Q: What does DFT (r2SCAN) give for Ti3V3C4 (P3m1)?
A: The enthalpy of formation is -0.7 eV/atom.

Task: estimate the OFR2 result for Ti₄PtNiAl₆ (Imm2) (remark: doubtful: it includes the strain energy of another functional's geometry).
Answer: enthalpy of formation -0.6 eV/atom

Task: estimate the DFT-PBEsol result for LaVGeN (P4/nmm).
Answer: enthalpy of formation -0.8 eV/atom

Task: estimate the DFT (r2SCAN) result for YMgAsO (P4/nmm).
Answer: enthalpy of formation -2.2 eV/atom

Q: What does MACE-MPA-0 (machine-learned potential) give for Cu₂Au₂In₃Sn (Pmm2)?
A: The enthalpy of formation is -0.1 eV/atom.

Q: What does r2SCAN+D3(BJ) give for Nb₃S₄Se₂ (P3m1)?
A: The enthalpy of formation is -1.2 eV/atom.

Q: What does AM05 give for Ba₂CuO₂ClBr (I4mm)?
A: The enthalpy of formation is -2.1 eV/atom.

Q: What does DFT-PBEsol give for Sr2Ba2Mg2P2BiSb (Cm)?
A: The enthalpy of formation is -0.9 eV/atom.

Q: What does MS0 give for AgSc2AsSe2 (I-4m2)?
A: The enthalpy of formation is -1.0 eV/atom.

Q: What does hybrid DFT (HSE06) give for BaPbHgO₂Cl₂ (Cm)?
A: The enthalpy of formation is -1.6 eV/atom.

Q: What does mBEEF give for Ba6Zn2HgIn3 (Immm) (remark: doubtful: it includes the strain energy of another functional's geometry)?
A: The enthalpy of formation is -0.4 eV/atom.

Task: estimate the hybrid DFT (HSE06) result for Fe₆Co (R3̄m) (remark: doubtful: it includes the strain energy of another functional's geometry).
Answer: enthalpy of formation 0.0 eV/atom

Task: estimate the r2SCAN+D3(BJ) result for Sc₂Bi₂Sb₂S₉ (Cm).
Answer: enthalpy of formation -1.0 eV/atom

Task: estimate the hybrid DFT (HSE06) result for Cu₄TiPbS₄Se₂ (Cm) (remark: doubtful: it includes the strain energy of another functional's geometry).
Answer: enthalpy of formation -0.5 eV/atom

Task: estimate the hybrid DFT (HSE06) result for KCuC₂ (P4/mmm).
Answer: enthalpy of formation 0.2 eV/atom

Task: estimate the r2SCAN+rVV10 result for Ta₂W₆NbCr (Amm2).
Answer: enthalpy of formation 0.0 eV/atom

Q: What does OFR2 give for Co₆Ga₅Ge (Cmmm) (spins ferromagnetic) (remark: doubtful: it includes the strain energy of another functional's geometry)?
A: The enthalpy of formation is -0.2 eV/atom.

Task: estimate the HSE06+D3(BJ) result for C26H10N4O4 (P-1) (remark: doubtful: it includes the strain energy of another functional's geometry).
Answer: enthalpy of formation 0.1 eV/atom

Q: What does hybrid DFT (HSE06) give for NaBiCl₆ (R3̄m)?
A: The enthalpy of formation is -0.8 eV/atom.

Task: estimate the DFT-PBEsol result for Na₂ThSb₂ (P3̄m1).
Answer: enthalpy of formation -0.6 eV/atom

Task: estimate the DFT (r2SCAN) result for FeAu2Ag6 (C2/m).
Answer: enthalpy of formation 0.1 eV/atom

Q: What does DFT-PBEsol give for LiNaTa₂Se₆ (Amm2)?
A: The enthalpy of formation is -0.6 eV/atom.

Task: estimate the PET-OMat-S (machine-learned potential) result for stannite Cu2ZnSiS4 (I-42m).
Answer: enthalpy of formation -0.6 eV/atom

When YAg (Pm-3m) is measured, the formation enthalpy is -53.6 kJ/mol, or -0.278 eV/atom.
Task: estimate the hybrid DFT (HSE06) result for YAg (Cmcm).
Answer: enthalpy of formation -0.3 eV/atom

Task: estimate the DFT (r2SCAN) result for ordered Sn₀.₂Si₀.₈C (Cm).
Answer: enthalpy of formation -0.1 eV/atom

Q: What does PET-OMat-S (machine-learned potential) give for Ti₄Ru₂NiAl₉ (P4mm)?
A: The enthalpy of formation is -0.4 eV/atom.

Q: What does DFT (LDA) give for YTaBi₂O₈ (Immm) (remark: doubtful: it includes the strain energy of another functional's geometry)?
A: The enthalpy of formation is -2.4 eV/atom.

Task: estimate the LAK result for InSnPS6 (R3) (remark: doubtful: it includes the strain energy of another functional's geometry).
Answer: enthalpy of formation -0.3 eV/atom

Task: estimate the MACE-MPA-0 (machine-learned potential) result for Sr₂IrH₅ (I4mm).
Answer: enthalpy of formation -0.6 eV/atom

Task: estimate the revTPSS result for Na2BaMnP2O8 (P-3m1) (remark: doubtful: it includes the strain energy of another functional's geometry).
Answer: enthalpy of formation -2.4 eV/atom

Task: estimate the PET-OMat-S (machine-learned potential) result for Ru9Pt (P-6m2).
Answer: enthalpy of formation 0.0 eV/atom

Task: estimate the mBEEF result for Ga₆BN₂As₅ (Cm) (remark: doubtful: it includes the strain energy of another functional's geometry).
Answer: enthalpy of formation -0.2 eV/atom